Simulation summary

compound & space group & case & functional & result & experiment \\
\hline
Ga$_3$Os & P4$_2$/mnm & - & r2SCAN meta-GGA & formation energy from the elements -0.29 eV atom⁻¹ & formation enthalpy -110 kJ/mol, or -0.284 eV/atom (298 K, direct synthesis calorimetry) \\
AgInTe$_3$Zn(301) slab & C222$_1$ & - & r2SCAN+rVV10 & E$_{surf}$ 0.44 J/m^2 & - \\
AlNaZn & Pnma & - & GGA-PBEsol & volume 19.8 Å3/atom & - \\
Ba2TeF2 & I4/mmm & - & HSE06, with r2SCAN's spin-orbit correction & calculated energy gap of the photodiode's absorbing layer 2.93 eV & - \\
STe$_4$Zn$_5$ & P3m1 & - & r2SCAN+rVV10 & rigidity modulus 25 GPa; modulus of elasticity 66 GPa & - \\
ScOsB2 & Pnma & (100) surface & r2SCAN meta-GGA & E$_{surf}$ 2.71 J/m^2 & - \\
Mg4AuHg & Pmc21 & - & r2SCAN meta-GGA & total magnetic moment per atom 0.00 μ_B/atom & - \\
RbAlP & C2/m & - & r2SCAN meta-GGA & volume 25.9 Å3/atom & - \\